We ran r2SCAN-L on B3 BeS and found that its atomic volume is 14.4 Å³/atom. We ran r2SCAN+rVV10 on corundum-type Mg4Nb2O9 and found that its atomic volume is 10.7 Å³/atom. Experiment gives it a volume of 10.79 Å³/atom (diffraction). We ran PBE0 on CsNbB2O6 (Pmn2_1) and found that its atomic volume is 14.9 Å³/atom. Experimentally, it has a volume of 14.58 Å³/atom (diffraction). We ran revPBE+D3 on Li2In2SiSe6 (Cc) and found that its atomic volume is 23.7 Å³/atom. In the lab, it shows a volume of 25.07 Å³/atom (296 K, diffraction).